First-principles data

We ran DFT (PBEsol) on LuScTa2O8 (P2, #3) (uniaxial strain ε = -2% along [001]) and found that its volume is 11.8 Å³ per atom.
Measurements on CaO (Fm-3m) find a shear modulus of 74 GPa (single crystal, 273 K), a Young's modulus of 181 GPa (polycrystal, 273 K), a C11 of 221.89 GPa (rock salt, 298 K, sound velocities), a C12 of 59 GPa (NaCl type, single crystal, 298 K, adiabatic), a C44 of 80.6 GPa (cubic) and a Poisson's ratio of 0.21 (lime). When rock-salt CaO (Fm-3m, #225) is calculated with MACE-MPA-0 (machine-learned potential), the shear modulus (Hill average) is 75.61 GPa, the Young's modulus (Hill average) is 183.4 GPa, the elastic constant C11 is 202.1 GPa, the elastic constant C12 is 58.78 GPa, the elastic constant C44 is 78.37 GPa and the Poisson's ratio (Hill average) is 0.213.
When Sc4Al3N7 (R-3m, #166) ((0001)-plane biaxial strain: -4.5%, cell clamped out of plane) is calculated with DFT (r2SCAN), the electron effective mass is 0.35 electron masses.
When TaNbAs2O10 (Pm, #6) is calculated with DFT (PBEsol), the formation energy is -1.89 eV per atom.
We ran DFT (PBEsol) on Sr2Pd4As2SbP (P4mm, #99) ((100)-plane biaxial strain: +1.6%) and found that its density of states within about 0.2 eV of the Fermi level is 0.445 states/eV per atom, its energy relative to the unstrained cell is 4.944 meV/atom and its mean in-plane stress, positive in tension is 2.411 GPa.
When PCl3 (R-3, #148) (under 1 GPa) is calculated with rev-vdW-DF2, the calculated band gap is 3.36 eV.
We ran DFT (PBE) on Sc3Ru2 (P6_3/m, #176) (remark: without LO-TO splitting) and found that its highest zone-center phonon is 378 cm⁻¹.
We ran DFT (PBEsol) on ordered Zr0.5Ti0.5O2 (Cm, #8) ((010)-plane biaxial strain: +2.4%) and found that its volume is 13.6 Å³ per atom.
When LaLuO3 (P3m1, #156) ((0001)-plane biaxial strain: -0.8%) is calculated with SevenNet-0 (machine-learned potential), the energy relative to the unstrained cell is 1.537 meV/atom and the mean in-plane stress, positive in tension is -2.109 GPa.
Measurements on Tl (P63/mmc) find a bulk modulus of 36.6 GPa (isothermal). We ran DFT (PBE) on hcp Tl and found that its bulk modulus is 27 GPa.
Experimentally, unstrained BaTeF6 (Fdd2) has a volume of 16.11 Å³/atom (diffraction). We ran DFT (PBEsol) on BaTeF6 (Fdd2) (+1% uniaxial strain along [010]) and found that its volume is 15.9 Å³ per atom.
We ran PBE+rVV10L on a sheet of Bi3SbSe2Te4 (-0.75% biaxial strain in its plane) and found that its calculated smallest direct gap is 1.148 eV.
We ran DFT (r2SCAN) on TiPtTe4 (P2/m, #10) (remark: doubtful: it includes the strain energy of another functional's geometry) and found that its formation energy is -0.51 eV per atom.
When K3BaSe2Cl (P4/mmm, #123) is calculated with PET-OMat-S (machine-learned potential), the elastic constant C44 is 2.09 GPa, the Poisson's ratio (Hill average) is 0.335, the longitudinal speed of sound in a polycrystal is 3.229 km/s, the transverse speed of sound in a polycrystal is 1.608 km/s and the elastic Debye temperature is 156.7 K.
When MgCdZnO3 (P3m1) (+3% uniaxial strain along [0001]) is calculated with DFT (PBE), the lattice constant a is 3.334 Å, the lattice constant c is 8.671 Å, the density is 4.975 g/cm³, the mean distance to the nearest neighbour is 2.037 Å, the shortest distance from Cd to its first shell of neighbours is 2.196 Å and the longest distance from Cd to its first shell of neighbours is 2.259 Å.
We ran rSCAN on Ba2ZrSnO6 (P4/mmm, #123) (uniaxial strain ε = +0.5% along [100]) and found that its volume is 14.5 Å³ per atom.
We ran rVV10 on W2Mo2SeTe7 (P3m1) (remark: doubtful: it includes the strain energy of another functional's geometry) and found that its formation energy is -0.07 eV per atom.
When SnCd3Se3Te (P4mm, #99) is calculated with rev-vdW-DF2, the density is 6.688 g/cm³, the mean distance to the nearest neighbour is 2.842 Å, the lattice constant a is 4.162 Å, the lattice constant c is 11.76 Å and the mean distance from the Cd site to its 3 nearest neighbours is 2.899 Å.
We ran DFT (PBEsol) on Sc2InAlO6 (R3, #146) (under 2 GPa) (remark: without LO-TO splitting) and found that its highest zone-center phonon is 654 cm⁻¹.
We ran DFT (PBE) on Pb3ZrTi2O9 (Cmm2) and found that its longest distance from O to its first shell of neighbours is 2.103 Å.
We ran SevenNet-0 (machine-learned potential) on SnTi2O6 (C222) (remark: without LO-TO splitting) and found that its highest zone-center phonon is 930 cm⁻¹.
When MgZnSi2As4 (I-4, #82) (uniaxial strain ε = -2.4% along [110]) is calculated with DFT (r2SCAN) (remark: doubtful), the electron effective mass is 0.27 electron masses.
We ran DFT (PBE) on Al4P2AsSb (P-42m, #111) (uniaxial strain ε = -2.4% along [110]) (remark: without LO-TO splitting) and found that its highest zone-center phonon is 396 cm⁻¹.
Experimentally, ZrCl4 (P2/c) at ambient pressure has a volume of 27.82 Å³/atom (diffraction). When ZrCl4 (P2/c, #13) (under 1.5 GPa) is calculated with MACE-MPA-0+D3(BJ) (machine-learned potential), the volume is 26.2 Å³ per atom.
When a sheet of BiSbSeTe2 (-3% uniaxial strain along a shortest lattice vector) is calculated with DFT (PBE), the calculated smallest direct gap is 1.003 eV.
When unstrained ZrN (Fm-3m) is measured, the volume is 11.99 Å³/atom (diffraction). We ran DFT (PBE) on ZrN (P6_3/mmc, #194) ((0001)-plane biaxial strain: -1.5%) and found that its volume is 11.8 Å³ per atom.
When ordered AlP0.5As0.5 (P-4m2, #115) (P-4m2 atomic arrangement with 67% mixed pairs) is calculated with r2SCAN+D3(BJ) (remark: doubtful: it includes the strain energy of another functional's geometry), the energy relative to the P-4m2 order with 22% unlike pairs is 0.792 meV/atom.
We ran HSE06@PBE on a free-standing 2D crystal of MoO3 and found that its electron affinity is 6.34 eV.
When a sheet of Hf2Zr2Se3S5 is calculated with DFT (PBE), the hole mass (harmonic mean over directions) is 0.212 m_e.
We ran DFT (PBEsol) on LuYAl2O6 (R32, #155) ((10-10)-plane biaxial strain: +1%) and found that its lattice constant c is 12.68 Å.
We ran rSCAN on TiRuO4 (P2_1/c, #14) (under 2.5 GPa) and found that its density of states within about 0.4 eV of the Fermi level is 0.637 states/eV per atom and its largest spin moment on one atom is 0.000 μB.
We ran DFT (PBE) on PtPdAu2 (P2/m, #10) (uniaxial strain ε = +1.5% along [001]) and found that its longest distance from Pt to its first shell of neighbours is 2.894 Å and its mean transverse strain is -0.531 %.